## Si₂CGe [P3m1, No. 156], arsenic-for-carbon substitution (As_C) (site 2 of 2), 1/8 substitution
DFT (PBEsol) results
energy of substitution: -0.43 eV

## InGaZnO₄(112̄0) slab [R3m, No. 160], 8.2 Å thick
DFT (PBEsol) results
remark: doubtful: it includes the strain energy of another functional's geometry
surface energy γ: 1.12 J m⁻²

## cuprite Cu₂O(111) slab, 4.9 Å thick
PBEsol+U results
E_vac − E_CBM: 4.57 eV
lab value: Cu2O (cuprite, Pn-3m): electron affinity 3.2 eV

## ordered TiMo₀.₅W₀.₅Ge₂Si₂ [C2, No. 5]
DFT (PBE) results
remark: doubtful: it includes the strain energy of another functional's geometry
mixing energy relative to TiMoGe₂Si₂ and TiWGe₂Si₂ in the C2 structure: -0.249 meV atom⁻¹

## ordered Si₀.₅Ge₀.₅O₂ [C222₁, No. 20]
DFT (PBE) results
highest zone-center phonon frequency of the computed cell: 1057 cm⁻¹

## PdAuSn₂(101̄0) slab [P3̄m1, No. 164], 10.8 Å thick
PET-OMat-S (machine-learned potential) results
surface energy γ: 0.55 J m⁻²

## PbSnS₂(101̄0) slab [R3̄m, No. 166], 8.3 Å thick
DFT (PBE) results
ionisation energy: 4.39 eV

## ordered Hf₀.₅Ti₀.₅CoSb(112̄0) slab [R3m, No. 160], 6.3 Å thick
DFT (PBEsol) results
average nearest-neighbor distance ⟨d_NN⟩: 2.466 Å
slab thickness between the outermost nuclei: 4.534 Å
smallest interatomic separation: 2.311 Å

## ordered GaSe₀.₅S₀.₅, two-dimensional crystal
DFT (PBE) results
lattice parameter along the a axis: 3.732 Å
lattice constant b: 6.457 Å
height difference Δz between the highest and lowest atoms: 4.930 Å

## Ge₃C [R3m, No. 160]
DFT (PBEsol) results
DOS near E_F (about ±0.4 eV): 0.169 states/eV per atom

## In₃Al₂NAs₄ [R3m, No. 160]
DFT (PBEsol) results
bulk modulus B: 69 GPa

## LiAgCl₂ [P4/mmm, No. 123]
PET-OMAD-S (machine-learned potential) results
bulk modulus B: 46 GPa